r2SCAN run on GaInSc4N2 (P-6m2) finished: computed energy gap = 0.0 eV
BEEF-vdW run on Al2U (Fd-3m) finished: computed energy gap = 0.0 eV; vs experimental value: band gap = 0 eV (a metal, no gap)
r2SCAN0 run on NiCrF6 (R-3) finished: computed energy gap = 3.7 eV
GW (G₀W₀@PBE) run on PCl5 (P21/c) finished: computed energy gap = 5.3 eV
HSEsol run on Ga4AgCuNi6 (I4/mmm) finished: computed energy gap = 0.0 eV
mTASK run on C2N2S (Cmce), on the lattice of C2N2Se finished: computed energy gap = 5.2 eV
PBEsol+DMFT run on Pt7Mn (I4/mmm), +1.5% uniaxial strain along [110] finished: computed energy gap = 0.0 eV
HSE06 run on Ga4AsBi3 (P-43m) finished: computed energy gap = 0.0 eV
r2SCAN run on ordered TiGe0.4Si0.6 (P2/m), at 4.5 GPa finished: computed energy gap = 0.0 eV
r2SCAN run on SnBa4Ge3O12 (P1), +1% biaxial strain in the (001) plane finished: computed energy gap = 3.5 eV
HSE06 run on AlFe (Pm-3m), -1% uniaxial strain along [110] finished: computed energy gap = 0.0 eV; vs experimental value: unstrained AlFe (Pm-3m): band gap = 0 eV (metallic, no gap)
HSE06 run on HgZn2Te3 (P1), +2.4% uniaxial strain along [001], other dimensions held finished: computed energy gap = 0.5 eV
HSE06 run on ScIn3S6 (R-3), -0.5% biaxial strain in the (10-10) plane finished: computed energy gap = 2.2 eV
HSE06+D3 run on CSe2 (R-3c) finished: computed energy gap = 3.3 eV
rVV10 run on SrHfSb2 (R-3m) finished: computed energy gap = 0.0 eV
HSE12s run on SnSrSe3 (Pm-3m) finished: computed energy gap = 0.0 eV
HSE12s run on C15H7Cl2N4O2 (P21/c), at 2 GPa finished: computed energy gap = 0.5 eV
PBEsol run on Ta2GaInO8 (Cm) finished: computed energy gap = 3.9 eV
B3PW91 run on SnCdP2 chalcopyrite, -1% biaxial strain in the (100) plane finished: computed energy gap = 1.5 eV; vs experimental value: unstrained SnCdP2 (I-42d): band gap = 1.23 eV (77 K, direct, A transition, photoluminescence)
LDA run on Re5FeCo4 (P4/mmm) finished: computed energy gap = 0.0 eV
RS-DDH run on Hg2MgSTe2 (Cm), at 1 GPa finished: computed energy gap = 0.8 eV
HSE06 run on ordered Si0.5Ge2.5N4 (Pm) finished: computed energy gap = 4.2 eV
HISS run on Ni5AuCu4Bi2 (Cm) finished: computed energy gap = 0.0 eV
HSE06 run on Zn5CdSe4Te2 (P31m), +1.6% biaxial strain in the (0001) plane, other dimensions held finished: computed energy gap = 1.8 eV
WC run on Sn2Au2CuAg (Immm), +2% uniaxial strain along [100] finished: computed energy gap = 0.0 eV
HSEsol run on Fe4LaCaGe4 (P4/mmm) finished: computed energy gap = 0.0 eV
HLE17 run on Zn3HgBeSe5 (C222), C2 order with 40% unlike pairs (remark: doubtful: a label or description may not fit the structure that was computed) finished: computed energy gap = 1.8 eV
PBEsol run on MgZn4SSe4 (R3m), -0.75% biaxial strain in the (10-10) plane finished: computed energy gap = 1.4 eV
r2SCAN run on ordered GaAs0.5Sb0.5 (R3m) finished: computed energy gap = 0.0 eV; vs experimental value: GaAs0.5Sb0.5 (alloy, F-43m): band gap = 0.81 eV
HSE06@PBE run on Zn4TeSSe2 (Cm), -2.4% uniaxial strain along [010] finished: computed energy gap = 1.6 eV
LDA run on Al5RuCuCo2Pt (Cm) finished: computed energy gap = 0.0 eV
HSE06 run on InGaPAs (Ima2) finished: computed energy gap = 1.1 eV